When Mn$_2$AlC (P6$_3$/mmc) (double counting: fixed, bands: pbesol, kelvin: 600) is calculated with PBEsol+DMFT at 600 K with a fixed double counting, paramagnetic, the paramagnet's gap by DMFT is 0.0 eV, the mass enhancement by DMFT is 3.90, the electronic heat capacity coefficient γ by DMFT, per formula unit is 104.4 mJ/(mol K²), the paramagnet's largest lasting local moment along one axis by DMFT is 1.50 μB and the largest instantaneous local moment along one axis by DMFT is 2.39 μB. When InRhTiO$_5$ (Cc) is calculated with r2SCAN meta-GGA, the density is 6.22 g/cm³, the energy above competing phases is 55 meV/atom and the cohesive energy is 5.39 eV/atom. When ZrSn$_2$O$_6$ (P2$_1$/c) is calculated with r²SCAN+rVV10, the energy of formation is -2.55 eV/atom. We ran AFQMC on cohesion (with the RPA's size correction) on Mg2ZnO3 (P-3m1) and found that its cohesive energy by AFQMC is 4.66 eV per atom and its share of the cohesive energy that comes from correlation is 33 %. We ran r²SCAN+rVV10 on RuO$_3$ (Pm$\bar{3}$m) and found that its volume is 12.8 Å³/atom. We ran r²SCAN+U on CoPdZrO$_6$ (P$\bar{1}$) and found that its energy of formation is -1.71 eV/atom. We ran HSE06 hybrid DFT on CoF$_3$ (C2/c) and found that its energy of formation is -2.25 eV/atom. As measured, CoF3 (R-3c) has a formation enthalpy of -193.8 kcal/mol (298 K). We ran r²SCAN+U on Gd$_2$Ni$_2$O$_5$ (P4/mmm) and found that its shear modulus is 58 GPa and its Young's modulus is 153 GPa. We ran r2SCAN meta-GGA on Cu$_2$P$_2$O$_7$ (Fdd2) and found that its volume is 10.8 Å³/atom. As measured, Cu2P2O7 (C2/m) has a volume of 10.91 Å³/atom (diffraction). We ran r²SCAN+U on HfV$_2$O$_5$ (Cc) and found that its energy of formation is -2.97 eV/atom. We ran r2SCAN meta-GGA on the (100) surface of La5RuTl2 (Pbam) and found that its work function is 2.57 eV. When Rb$_7$Mg$_3$Os$_2$Ta$_2$O$_{12}$F$_9$ (P4/nmm) is calculated with r2SCAN meta-GGA, the energy of formation is -2.70 eV/atom. We ran r2SCAN meta-GGA on the Ta$_{24}$Os$_5$Au$_3$(110) surface (C222) and found that its surface energy is 3.11 J/m2. When Ti$_2$N$_2$S (P6$_3$/mmc) is calculated with r2SCAN meta-GGA, the theoretical band gap is 0.00 eV. When Li2BaI4 (I422) is calculated with r2SCAN meta-GGA, the density is 4.17 g/cm³, the energy above competing phases is 36 meV/atom and the cohesive energy is 3.11 eV/atom. When CsSeO$_2$F (Pnma) is calculated with r2SCAN meta-GGA, the density is 4.29 g/cm³ and the cohesive energy is 3.63 eV/atom.